DFT results

At the DFT-PBEsol level, WRu2Cu (space group Fm-3m) shows a volume of 13.6 Å³/atom.

According to r²SCAN+rVV10, YCuOSe (space group P4/nmm) has a volume of 16.1 Å³/atom.

According to rVV10, rhombohedral hafnium disulfide (HfS2) (space group R-3m) has a volume of 23.2 Å³/atom.

At the DFT (r2SCAN) level, tetragonal Pt6Zn2N (space group P4/mmm) shows a volume of 14.5 Å³/atom.

According to optB88-vdW, trigonal HfSeTe (space group P3m1) (under biaxial strain of +2% in the (0001) plane) has a volume of 29.4 Å³/atom.

At the vdW-DF3-opt2 level, W2Nb (space group Cmmm) shows a volume of 16.4 Å³/atom.

At the DFT-PBEsol level, InAl3P4 (space group I4/mmm) shows a volume of 17.2 Å³/atom.

According to DFT (r2SCAN), rhombohedral Na2PdO2 (space group R-3m) has a volume of 16.2 Å³/atom.

According to DFT-PBEsol, hexagonal CaZnOTe (space group P63mc) has a volume of 20.9 Å³/atom.

At the HISS level, hexagonal tungsten diarsenide (WAs2) (space group P6422) shows a volume of 15.7 Å³/atom.

Measurements on unstrained SiO2 (C2/c) find a volume of 12.67 Å³/atom (298 K, diffraction). At the BKS (force field) level, moganite (SiO2) (space group C2/c) (-1.5% biaxial strain in the (100) plane) shows a volume of 11.9 Å³/atom.

At the rMS-RPBEl level, trigonal BaPdPO6 (space group P312) shows a volume of 13.9 Å³/atom.